Simulation summary

VSbP (#51); r²SCAN+rVV10; volume 18.9 Å^3/atom
TaSi (#67); DFT (r2SCAN); volume 15.4 Å^3/atom
GeSi₂Se₆ (#14); r²SCAN+rVV10; volume 27.0 Å^3/atom
germanium(IV) sulfide (#122); DFT (r2SCAN); volume 24.2 Å^3/atom [experiment: volume 22.88 Å³/atom (diffraction)]
La2Rh3C2 (P21/c); DFT (r2SCAN); volume 17.8 Å^3/atom
Zn₃In₂O₄ (#164); DFT (r2SCAN); volume 14.4 Å^3/atom
Mg₃W₇N₁₂ (#148); DFT (r2SCAN); volume 10.2 Å^3/atom
Sc₂Co₂NiCuIn₂ (#115); DFT (r2SCAN); volume 15.5 Å^3/atom
Mg19SiN10Te2 (P63/mmc); DFT (r2SCAN); volume 14.8 Å^3/atom
β-BiFeO3 (Pnma); hybrid DFT (HSE06); volume 11.9 Å^3/atom [experiment: BiFeO3 (R3c): volume 12.36 Å³/atom (296 K, diffraction)]
Ag₃NiNbO₅ (#2); r²SCAN+U; volume 13.7 Å^3/atom
Cr9Si7 (P312); DFT (r2SCAN); volume 12.5 Å^3/atom
AlVSeS₃ (#156); r²SCAN+rVV10; volume 19.2 Å^3/atom
VSb3S6 (P21/m); r²SCAN+rVV10; volume 23.0 Å^3/atom
Y2TaS5 (P-3); r²SCAN+rVV10; volume 23.4 Å^3/atom
FeRhAl₂ (#129); DFT (r2SCAN); volume 13.2 Å^3/atom
CuMoTe₂S₆ (#3); r²SCAN+rVV10; volume 27.0 Å^3/atom
Sc₃InSe₄ (#12); r²SCAN+rVV10; volume 24.5 Å^3/atom
Au₂GaSi₂ (#164); DFT (r2SCAN); volume 19.6 Å^3/atom
TaCo₂As₃ (#224); r²SCAN+rVV10; volume 15.4 Å^3/atom
GaAlS₃ (#62); hybrid DFT (HSE06); volume 21.0 Å^3/atom
LiSc₂O₂N (#164); r²SCAN+rVV10; volume 10.5 Å^3/atom
Ag₃F₈ (#14); r²SCAN+rVV10; volume 13.0 Å^3/atom [experiment: volume 13.71 Å³/atom (diffraction)]
ScNb₂Pd (#99); DFT (r2SCAN); volume 18.0 Å^3/atom
Cu2Hg2SnO5 (P1); r²SCAN+rVV10; volume 13.3 Å^3/atom
HfTa₂O₇ (#15); r²SCAN+rVV10; volume 12.1 Å^3/atom
Mg₅VO₆ (#12); DFT (r2SCAN); volume 9.4 Å^3/atom
MgZn₂FeSn₂O₈ (#17); r²SCAN+U; volume 11.6 Å^3/atom
CoInO₃ (#186); r²SCAN+U; volume 11.3 Å^3/atom
Zn₃GaN₃ (#8); DFT (r2SCAN); volume 11.8 Å^3/atom
NbF (P21/c); DFT (r2SCAN); volume 18.7 Å^3/atom
Ba₃Sb₂P₄ (#123); DFT (r2SCAN); volume 33.8 Å^3/atom